{"formula": "RuS2", "sg": "No. 58", "experimental value": "RuS2 (Pa-3): volume 14.72 Å³/atom (diffraction)", "xc": "PBEsol", "cell volume per atom [Å^3/atom]": 15.0}
{"formula": "La12Sn3Al", "sg": "No. 123", "xc": "r2SCAN", "mean density of states in a window of roughly ±0.4 eV centred on EF [states/eV per atom]": 1.156}
{"formula": "ordered AlSe0.5S0.5", "sg": "No. 10", "xc": "AM05", "calculated VBM–CBM gap [eV]": 1.55}
{"formula": "ScGaGe", "sg": "No. 63", "xc": "PBEsol", "bulk modulus B0 [GPa]": 88}
{"formula": "Zr2CrMnCo2", "sg": "No. 63", "case": "-3% biaxial strain parallel to (100)", "xc": "SevenNet-l3i5 (machine-learned potential)", "cell volume per atom [Å^3/atom]": 13.8}
{"formula": "Ba2TiNbO6", "sg": "P4/mmm", "xc": "SevenNet-l3i5 (machine-learned potential)", "C44 [GPa]": 82.52, "Poisson's ratio (Voigt–Reuss–Hill average)": 0.274, "polycrystalline longitudinal sound velocity [km/s]": 6.574, "vt (polycrystal) [km/s]": 3.670, "Debye temperature from elastic constants [K]": 507.5}
{"formula": "V10Ru", "sg": "C2/m", "case": "+1% biaxial strain in the (001) plane", "xc": "r2SCAN", "cell volume per atom [Å^3/atom]": 13.3}
{"formula": "CaNiGa6", "sg": "No. 123", "xc": "HSE06", "E_form [eV/atom]": -0.38}
{"formula": "Y2HfScZn12", "sg": "No. 187", "xc": "r2SCAN", "cell volume per atom [Å^3/atom]": 17.0}
{"formula": "CO2", "sg": "Pbcn", "xc": "HISS", "me* [mₑ]": 0.72}
{"formula": "Co3Ga", "sg": "No. 221", "xc": "PBEsol", "mean density of states in a window of roughly ±0.2 eV centred on EF [states/eV per atom]": 1.610, "mean magnitude of the group velocity on the Fermi surface [10⁵ m/s]": 1.500, "spin polarisation near the Fermi level [%]": -83.59, "maximum spin magnetic moment on a single atom [μB]": 1.333, "spin-orbit-induced magnetic anisotropy energy (positive for an easy axis) [meV atom⁻¹]": 0.000, "magneto-crystalline anisotropy energy (MAE) per volume (positive values favour an easy axis) [MJ/m³]": 0.000}
{"formula": "SrCaMg4O6", "sg": "No. 12", "case": "+0.5% biaxial strain parallel to (001)", "xc": "PBEsol", "cell volume per atom [Å^3/atom]": 11.9}
{"formula": "Ba5V5O14", "sg": "No. 164", "case": "+1% biaxial strain parallel to (0001)", "xc": "PBEsol", "net magnetic moment μ [Bohr magnetons per atom]": 0.21}
{"formula": "FeRh4AuGa2", "sg": "P4/mmm", "case": "+3% biaxial strain in the (001) plane, other dimensions held", "xc": "HSE06", "calculated VBM–CBM gap [eV]": 0.00}
{"formula": "La4PtO8", "sg": "Cmmm", "xc": "PBE0", "calculated smallest direct gap [eV]": 4.398}
{"formula": "GdHgGa", "sg": "No. 194", "case": "[1-100] axis strained uniaxially by +2%", "xc": "LDA", "net magnetic moment μ [Bohr magnetons per atom]": 2.41}